Crystal	Symmetry	System	experiment	Method	Remark	Result
tetragonal (P4mm) KNbO<sub>3</sub>(001) sandwiched between short-circuited Ir(001) electrodes	-	17 cation planes thick, ending in NbO2, fcc Ir strained to fit the film, abrupt single-domain model	-	TASK on r²SCAN+rVV10 geometries	the same calculation in HSE06 missed its lab check; sensitive to the k-mesh; carriers spilled into the film in r2SCAN+rVV10, so barriers and fields reflect a pinned band edge, not the interface	electron barrier (interface that the polarization points away from) 0.33 eV; electron barrier (interface that the polarization points toward) -0.55 eV; hole barrier (interface that the polarization points away from) 2.11 eV; hole barrier (interface that the polarization points toward) 2.99 eV
Nb	No. 229	Al<sub>Nb</sub>	-	r²SCAN	-	Bader charge of Al -0.29 e; magnetic moment of Al 0.0 μB; relaxation volume -2.4 Å³; shortest Al-Nb distance 2.88 Å
imidazole adsorbed on Ru(0001), with a full layer of H in fcc hollows	-	undissociated, 0.99 molecules/nm²	-	r²SCAN+rVV10	not checked against measurements	adsorption energy (negative if bound) -0.53 eV
bare (110)-oriented molybdenum surface	-	ordered monolayer of the phosphonic acid C11H25O4P (R-PO(OH)2 → RPO3H* + ½ H2, R = 11-hydroxyundecyl), 3.58 molecules/nm², 1 per cell	-	optB88-vdW on rev-vdW-DF2 geometries	not checked against measurements	reaction energy per molecule (from the uncoated surface and the gas, negative if favourable) -4.00 eV
reactant complex of the gas-phase ligand exchange SiH3N(CH3)2 + Al(C2H5)3 → SiH2(CH2CH3)(N(CH3)2) + AlH(C2H5)2	-	in the singlet electronic state	-	ωB97X-D3(BJ)	-	entropy at 298 K and 1 bar relative to the separated reactants -203.4 J/(mol K); N-Al distance (additional bond between the two reactants) 2.08 Å; N-Al Mayer bond order (additional bond between the two reactants) 0.43; total Hirshfeld charge on the first reactant's atoms 0.31 e
fluorite-type ScH<sub>2</sub>	No. 225	-	volume 9.12 Å³/atom (diffraction)	rev-vdW-DF2	-	volume 9.0 Å³ per atom
adlayer of NbCp on Si-terminated NbSi2(10-12)	-	lateral cell area: 2.05 nm²	-	RPBE//rev-vdW-DF2	not checked against measurements; the surface itself rearranges	mean formation energy per adsorbate (2.0 per nm², against Nb(s), CH4(g) and H2(g)) 4.78 eV; mean formation energy per adsorbate (2.4 per nm², against Nb(s), CH4(g) and H2(g)) 4.90 eV; mean formation energy per adsorbate (2.9 per nm², against Nb(s), CH4(g) and H2(g)) 5.19 eV; mean formation energy per adsorbate (3.4 per nm², against Nb(s), CH4(g) and H2(g)) 5.46 eV; mean formation energy per adsorbate (4.9 per nm², against Nb(s), CH4(g) and H2(g)) 6.57 eV
the reaction SiCl* → Cl* + Si* on Si-terminated NiSi2(111)	-	-	-	RPBE//rev-vdW-DF2	not checked against measurements	reaction energy (each species adsorbed separately) -0.55 eV
clean Si(001)-(2×1) under −1.5% biaxial strain	-	reaction Sn (adatom) + Si (top layer) → Sn (top layer) + Si (adatom) (an adatom's exchange into the top layer), lateral cell area of 2.29 nm²	-	r²SCAN+rVV10	not checked against measurements; a bare dimer is flat rather than buckled in some state; a spin crossing wasn't calculated	activation barrier (from an intermediate) 1.31 eV; reverse barrier 1.03 eV; overall barrier (largest rise from any state to a later one) 1.31 eV
reaction RuH* + H* → Ru* + H<sub>2</sub>* on Al-terminated RuAl(100)	-	-	-	RPBE//rev-vdW-DF2	this method puts whole depositions too far uphill	reaction energy (each species adsorbed separately) 0.49 eV
a-SiO<sub>2</sub> slab with 4.1 surface OH per nm²	-	reaction O-[C6H15Si]* + Hf(NMe2)4 → O-Hf(NMe2)3* + [C6H15Si]NMe2 (Hf(NMe2)4 = tetrakis(dimethylamido)hafnium) at a full inhibitor layer of butyl(dimethylamino)dimethylsilane (bound by SiMe2(nBu)(NMe2) + H* → SiC6H15* + C2H7N; 2.1 per nm²), less one molecule per cell,, slab cell with a surface area of 1.45 nm²	-	r²SCAN+rVV10	an unconfirmed saddle; one patch of a glass that a learned potential made; the slab has a lower form	Bader charge of the reacting O atom at the transition state -1.68 e; Bader charge of the reacting Si atom at the transition state 2.97 e; Bader charge of the reacting Hf atom at the transition state 2.47 e; Bader charge of the reacting N atom at the transition state -1.27 e
β-Si<sub>3</sub>N<sub>4</sub>(0001) with NH<sub>2</sub> and NH coverages of 6.0 and 6.0 nm⁻²	-	band of the wag of NH2 bonded to two Si (one mode per cell) at the reacting site after the step N-MoCl4* + NH3 → N-MoCl3(NH2)* + HCl (earlier: MoCl5 binds at N-H and loses Cl as HCl; one surface proton had also moved), A<sub>cell</sub> = 1.5 nm²	-	rev-vdW-DF2	not checked against measurements; the product may have lower forms	infrared intensity (per cell, field normal to the surface) 5.6 km/mol
gas-phase dissociative electron attachment e⁻ + BeMe → Be + CH3⁻	-	-	-	CCSD(T)//ωB97X-D3(BJ)	not checked against measurements	thermochemical threshold energy at 0 K 2.01 eV
BN	No. 216	Sb<sub>B</sub>, net charge: +1, unpaired electrons: 1, free-carrier scattering omitted	-	PBEsol (partly with r²SCAN force constants) + T-matrix and Boltzmann transport	the same calculation in r2SCAN missed its lab check on dopants that give free carriers; the defect's scattering is probably a little low; leaves out scattering by the defect's spin or reorientation; from a small supercell, whose images affect the defect strongly	lattice thermal conductivity at 300 K (1e17 defects/cm³) 861 W/(m K); lattice thermal conductivity at 300 K (1e18 defects/cm³) 816 W/(m K); lattice thermal conductivity at 300 K (1e19 defects/cm³) 638 W/(m K); lattice thermal conductivity at 300 K (1e20 defects/cm³) 258 W/(m K); lattice thermal conductivity at 300 K (1e21 defects/cm³) 59.3 W/(m K)
O vacancy close to the o-Hf<sub>0.5</sub>Zr<sub>0.5</sub>O<sub>2</sub>(100)/a-Al<sub>2</sub>O<sub>3</sub> heterointerface	-	0.0 Å into the amorphous Al2O3 from interface 1, total charge 0, reaction: among the atoms of the O vacancy + H2, a step that breaks Al-H and Al-H and forms Zr-H and Hf-H	-	HISS + transition-state theory with a kT/h prefactor	one path at one site in one model; a more direct path may be much lower; a higher saddle may be missing; more than one step, with one saddle converged; the products have a lower arrangement; not checked against measurements	log10 of the zero-point-corrected reverse rate per second (at 125 °C) 0.6; log10 of the zero-point-corrected reverse rate per second (at 400 °C) 5.9
SnO2 (P42/mnm) with Mo on 6.25% of the Sn sites (1.7×10²¹ cm⁻³)	-	periodic array of neutral dopants, at the undoped r2SCAN lattice, no spin-orbit coupling	-	r²SCAN	not checked against measurements; dopant states pin the Fermi level, so the carrier count is an estimate	shift of the valence band edge on doping (aligned at the host's cores) -0.003 eV; spectral weight kept by the valence band edge 100 %; share of the valence band edge on Mo 0.0 %; spin splitting of the valence band edge (minority minus majority) 0.009 eV; shift of the conduction band edge on doping (aligned at the host's cores) 0.223 eV; spectral weight kept by the conduction band edge 93 %
tetragonal (P42/nmc) ZrO2 with La on 6.25% of the cation sites, compensating vacancies on 1.56% of the O sites and uncompensated vacancies on 1.56% of the O sites	-	stress-free, one quasi-random Zr30La2O62 cell	-	LDA	not checked against measurements	shortest edge of the pseudocubic cell 5.060 Å; middle edge of the pseudocubic cell 5.071 Å; longest edge of the pseudocubic cell 5.134 Å
aqueous-phase scission of the gallium–phosphorus bond in Ga(OH)<sub>2</sub>(H<sub>2</sub>O)-PH<sub>2</sub> (a molecular model for GaP) by the OH⁻ ion	-	1 further explicit water, etchant at 1 mol/L, hydrolysis	-	ωB97M-V/SMD//B3LYP-D4	this method missed its lab check; in ωB97M-V/SMD it lies below a neighboring minimum, so is no barrier from that side; includes the metal's uptake of water; the metal may hold too few waters; with so few waters the separated reactants lie too high, so the etchant seems too reactive	Gibbs energy of the second transition state relative to the separated reactants (H transfer, 25 °C) -1.5 kJ/mol
gaseous La(OH)	-	name: hydroxolanthanum	-	PBE0-D3(BJ)//ωB97X-D3(BJ)	-	electronic energy of the triplet relative to the singlet 0.12 eV
amorphous In-Zn mixed oxide with a molar In-to-Zn ratio of 1:1	-	O atom (bonded to 1 In and 2 Zn; to 1 In and 3 Zn without the defect; 2.75 Å from the defect) at interstitial H (charge -1; as H on metal; nearest metals Zn at 1.6 Å, In at 1.9 Å, Zn at 2.4 Å, Zn at 2.7 Å and In at 2.8 Å)	-	r²SCAN	such values missed their lab check; a learned potential made the glass; usually not the lowest form at this charge	quadrupole coupling C_Q of ¹⁷O -3.90 MHz; field-gradient asymmetry η 0.82
Si(111):F with one F per top Si	-	etch step (*Si)3Si• + SF6(g) → (*Si)3SiF + SF5(g) (the dangling bond taking F from SF6), A = 1.15 nm² per surface cell	-	r²SCAN+rVV10	-	zero-point correction to the activation barrier (from the adsorbed state) -0.08 eV; zero-point correction to the transition-state energy (relative to the separated reactants) -0.07 eV; zero-point correction to the adsorption energy before reaction 0.01 eV; zero-point correction to the reaction energy (from the separated reactants to the separated products) -0.08 eV
interstitial H<sub>2</sub> in amorphous In-Ga-O (In:Ga = 1:2)	-	mean of void-adjacent sites	-	HISS	a learned potential made the glass; not checked against measurements	lowest single-hop barrier (charge 0, from H2 to one H on metal and a hydroxyl) 0.82 eV; lowest single-hop barrier (charge 0, H2 moves to another place) 1.03 eV
O-deficient site (V_O) with added S close to the a-HfO<sub>2</sub>/a-In<sub>2</sub>O<sub>3</sub> interface	-	d<sub>int</sub> = 0.6 Å (in a-In<sub>2</sub>O<sub>3</sub>, from interface #1)	-	HSE	one site in one model; the passivant doesn't stay bonded at the defect	net spin moment (charge state +4) 0.00 μB; length of the S atom's shortest bond, to O (charge state +4) 1.606 Å; intrinsic atomic orbital (IAO) charge of the S atom (charge state +4) 0.85 e
amorphous Ga2O3	-	Ga atom (bonded to 4 O; 2.71 Å from the defect) at interstitial H (charge +1; as a hydroxyl; nearest metals Ga at 2.4 Å, Ga at 2.5 Å, Ga at 2.6 Å, Ga at 2.7 Å and Ga at 3.2 Å)	-	HSE06 on r²SCAN geometries	such values missed their lab check; a learned potential made the glass; the sign means little, as η is near 1	quadrupole coupling C_Q of ⁷¹Ga -11.4 MHz